DFT results

SbTeS2 (P1) by rVV10 → frequency of the lowest Γ-point optical mode (negative values denote imaginary frequencies) 40.25 1/cm
CuS (#186) by DFT (PBEsol) → frequency of the lowest Γ-point optical mode (negative values denote imaginary frequencies) 24.30 1/cm
chalcopyrite ZnGeAs2 (I-42d), +2.4% biaxial strain in the (110) plane by PET-OMat-S (machine-learned potential) → frequency of the lowest Γ-point optical mode (negative values denote imaginary frequencies) 72.66 1/cm
MgBeZnSe3 (P3m1) by DFT (PBEsol) → frequency of the lowest Γ-point optical mode (negative values denote imaginary frequencies) 44.49 1/cm, average high-frequency dielectric constant 6.035, directionally averaged long-wavelength refractive index 2.457, n<sub>e</sub> − n<sub>o</sub> -0.017
WVZrSnS<sub>8</sub> (#2) by SevenNet-l3i5 (machine-learned potential) → frequency of the lowest Γ-point optical mode (negative values denote imaginary frequencies) -141.9 1/cm
TeS2 (C2), +6.75% shear strain between [001] and [010] by rVV10 (remark: doubtful: it relaxed to a cell whose proportions differ from the given one's by over 8%) → frequency of the lowest Γ-point optical mode (negative values denote imaginary frequencies) 129.1 1/cm
Hf<sub>2</sub>TiN<sub>2</sub> (#166), +3.38% shear deformation between [0001] and [1-100] by DFT (PBEsol) → frequency of the lowest Γ-point optical mode (negative values denote imaginary frequencies) 70.76 1/cm
AlInF<sub>4</sub> (#15) by DFT (PBEsol) → frequency of the lowest Γ-point optical mode (negative values denote imaginary frequencies) -37.68 1/cm, average high-frequency dielectric constant 3.378, directionally averaged long-wavelength refractive index 1.838
TiN (#189), lattice fixed to that of TiO by HSE06 hybrid DFT → frequency of the lowest Γ-point optical mode (negative values denote imaginary frequencies) 202.9 1/cm
Cs2AgBiCl6 double perovskite (Fm-3m) by DFT (PBEsol) → frequency of the lowest Γ-point optical mode (negative values denote imaginary frequencies) 10.82 1/cm
TiZn<sub>2</sub>Si (#123) by DFT (PBEsol) → frequency of the lowest Γ-point optical mode (negative values denote imaginary frequencies) 158.4 1/cm
LaCoIrGe2 (I-4m2) by DFT (PBEsol) → frequency of the lowest Γ-point optical mode (negative values denote imaginary frequencies) 111.7 1/cm, basal-plane resistivity due to electron-phonon scattering at 300 K 33.05 μΩ cm, e-ph resistivity at 300 K (I ∥ c) 10.30 μΩ cm, electron-phonon coupling constant λ 0.228, mean free path of electrons at 300 K 9.380 nm
Sn5C3Ge2 (I-4m2) by r2SCAN meta-GGA → frequency of the lowest Γ-point optical mode (negative values denote imaginary frequencies) 41.69 1/cm
InSb (#63), biaxially strained by +1.2% in the (010) plane by DFT (PBEsol) (remark: doubtful: it relaxed to a cell whose proportions differ from the given one's by over 8%) → frequency of the lowest Γ-point optical mode (negative values denote imaginary frequencies) 16.68 1/cm
Ti<sub>2</sub>GaGe<sub>3</sub> (#38), biaxially strained by +1.6% in the (001) plane by PET-OMAD-S (machine-learned potential) → frequency of the lowest Γ-point optical mode (negative values denote imaginary frequencies) 92.41 1/cm
MgZrRu<sub>4</sub> (#216), lattice fixed to that of MgZrCo<sub>4</sub> by r2SCAN meta-GGA → frequency of the lowest Γ-point optical mode (negative values denote imaginary frequencies) 90.42 1/cm
Heusler MgPd<sub>2</sub>In, lattice fixed to that of TiPd<sub>2</sub>In by DFT (PBEsol) → frequency of the lowest Γ-point optical mode (negative values denote imaginary frequencies) 114.8 1/cm
Ga<sub>4</sub>Al<sub>3</sub>PAs<sub>6</sub> (#160) by HSE06 hybrid DFT → frequency of the lowest Γ-point optical mode (negative values denote imaginary frequencies) 38.96 1/cm
dehydroxylated pyrophyllite (Al<sub>2</sub>Si<sub>4</sub>O<sub>11</sub>) (#2) by HSE06+D3(BJ) → frequency of the lowest Γ-point optical mode (negative values denote imaginary frequencies) 79.31 1/cm
SbBPAs (#25) by PET-OMat-S (machine-learned potential) → frequency of the lowest Γ-point optical mode (negative values denote imaginary frequencies) 79.98 1/cm
Al2NP (P3m1), +0.8% biaxial strain in the (11-20) plane by DFT (PBEsol) → frequency of the lowest Γ-point optical mode (negative values denote imaginary frequencies) 146.2 1/cm
Cd<sub>5</sub>S<sub>4</sub>Te (#156) by r2SCAN meta-GGA → frequency of the lowest Γ-point optical mode (negative values denote imaginary frequencies) 14.60 1/cm
Rh<sub>2</sub>ZnIn (#123), biaxially strained by -2% in the (110) plane by r2SCAN meta-GGA → frequency of the lowest Γ-point optical mode (negative values denote imaginary frequencies) 126.3 1/cm
M-type LuTaO4 (C2/c) by r2SCAN meta-GGA → frequency of the lowest Γ-point optical mode (negative values denote imaginary frequencies) 103.1 1/cm, average high-frequency dielectric constant 4.406, directionally averaged long-wavelength refractive index 2.099 [experiment: LuTaO4 (M'-type fergusonite, P2/a, P2/c): electronic permittivity = 4.18 (ceramic, 300 K, infrared reflectivity fit)]